Crystal & Symmetry & Theory & Remark & Result & measured \\
\hline
LaYSc2O6 & Pmn21 & GGA-PBE & - & net spin moment 0.0 μB per atom & - \\
TcCl2F2 & I-42m & r²SCAN & - & atomic volume 19 A^3/atom & - \\
RbErBeO3 & P63/mmc & r²SCAN & 4f moments left out & net spin moment 0.0 μB per atom & - \\
AgHgSbTe3 & Cc & r²SCAN+rVV10 & - & atomic volume 34 A^3/atom & - \\
Li2Ba5CaN2 & Amm2 & r²SCAN & - & net spin moment 0.0 μB per atom & - \\
EuIr2Ge2 & I4/mmm & r²SCAN & - & shear modulus G 80 GPa; Young's modulus of elasticity 198 GPa & - \\
Sr2SbTe & C2/m & HSE & - & theoretical lowest direct bandgap 0.58 eV & - \\
CaAl2ThO6 & Pmma & HSE & - & theoretical bandgap energy 6.1 eV & - \\
zinc metavanadate (ZnV2O6) & I4/mmm & r²SCAN & - & atomic volume 27 A^3/atom & ZnV2O6 (C2): volume = 11.07 Å³/atom (diffraction) \\
uranyl fluoride (UO2F2) & R-3m & r²SCAN+rVV10 & - & atomic volume 15 A^3/atom & volume = 16.03 Å³/atom (diffraction) \\
Na3MgNbO5 & P-1 & HSE & - & theoretical lowest direct bandgap 5.54 eV & - \\
CoWO4·H2O & P-1 & r²SCAN+U & - & maximum magnetic moment on an individual atom 2.61 μB; J_s 0.00 T; energy of the lowest non-ferromagnetic order relative to the ferromagnetic state -1 meV per magnetic atom & - \\
Ir3Se5Br & Cm & r²SCAN+rVV10 & - & density ρ 9.58 g/cc; energy relative to competing phases 50 meV per atom; cohesive energy per atom 4.55 eV/atom & - \\
Mg3TeSeS & Cc & r²SCAN & - & density ρ 3.17 g/cc; energy relative to competing phases 23 meV per atom; cohesive energy per atom 3.53 eV/atom & - \\
RbSnBSe3 & Cm & r²SCAN+rVV10 & - & density ρ 4.00 g/cc; energy relative to competing phases 139 meV per atom; cohesive energy per atom 3.70 eV/atom & - \\
wulfenite (lead molybdate) & - & HSEsol & - & atomic volume 15 A^3/atom & volume = 14.88 Å³/atom (diffraction) \\
KReO2(CN)2 & P4/mmm & r²SCAN & - & net spin moment 0.0 μB per atom & - \\
Sb2Se2S & P21/m & r²SCAN & - & net spin moment 0.0 μB per atom & - \\
AgMnRuBr6 & P312 & r²SCAN+U+rVV10 & - & density ρ 5.13 g/cc; energy relative to competing phases 26 meV per atom & - \\
Rb2Ba3O3F2 & I4/mmm & r²SCAN & - & atomic volume 22 A^3/atom & - \\
magnesium molybdate (MgMoO4) & P3121 & G0W0 with the Bethe-Salpeter equation (from r²SCAN) & - & theoretical optical gap E_opt from G_0W_0 plus the Bethe-Salpeter equation 4.55 eV; lowest zero-momentum exciton energy E_X (G0W0/BSE) 4.57 eV; theoretical E_b of the optical-gap exciton 3.34 eV & MgMoO4 (C2/m): band gap = 4.97 eV (single crystal, optical absorption edge) \\
ThOsI & P4/nmm & r²SCAN+rVV10 & - & E_form -0.6 eV/atom & - \\
Co3SnO6 & R3 & r²SCAN+U & - & density ρ 6.34 g/cc; energy relative to competing phases 147 meV per atom & - \\
K2NiC2 & P-3m1 & r²SCAN & - & E_form 0.1 eV/atom & - \\
WBe2C2 & P-3m1 & r²SCAN & - & E_form -0.2 eV/atom & - \\
KLaP2S6 & P21 & r²SCAN & - & atomic volume 25 A^3/atom & KLaP2S6 (P21/c): volume = 24.10 Å³/atom (169 K, diffraction) \\
Si2I2Br3 & P-1 & r²SCAN+D4 & - & density ρ 3.44 g/cc; energy relative to competing phases 190 meV per atom & - \\
Ca3EuN2H2 & R-3m & r²SCAN & - & density ρ 3.81 g/cc; energy relative to competing phases 141 meV per atom; cohesive energy per atom 3.64 eV/atom; electronic density of states at the Fermi level N(E_F) 0.43 per eV per atom & - \\
potassium tetrafluorocuprate(II) (K2CuF4) & Cmce & GGA-PBE & - & E_form -2.3 eV/atom & - \\
Zr2TiSi6 & Cmcm & r²SCAN & - & theoretical bandgap energy 0.0 eV & - \\
ScCo2Ge2 & I4/mmm & r²SCAN & - & atomic volume 15 A^3/atom & - \\
PaTiAs & P4/nmm & r²SCAN & the magnetic order is undecided & maximum magnetic moment on an individual atom 0.49 μB; J_s 0.23 T; spin polarization ratio at the Fermi energy (absolute value) 24 %; energy of the lowest non-ferromagnetic order relative to the ferromagnetic state 1 meV per magnetic atom & - \\